LuAgNF [#160]
functional: PBE+D3(BJ)
computed smallest direct gap: 0.943 eV

ScPb2NbO6 [Amm2], +1% biaxial strain in the (100) plane
functional: HSEsol
computed smallest direct gap: 3.796 eV
experiment: unstrained ScPb2NbO6 (alloy, Pm-3m): band gap 3.2 eV (optical absorption edge)